Computed values

Compound; Symmetry; Method; V/N [Å³/atom]; experiment
PdPt3Se4S4; P-1; PBEsol; 21.1; -
zinc-blende GaN; F-43m; optB88-vdW; 11.9; GaN (P63mc): volume 11.52 Å³/atom (diffraction)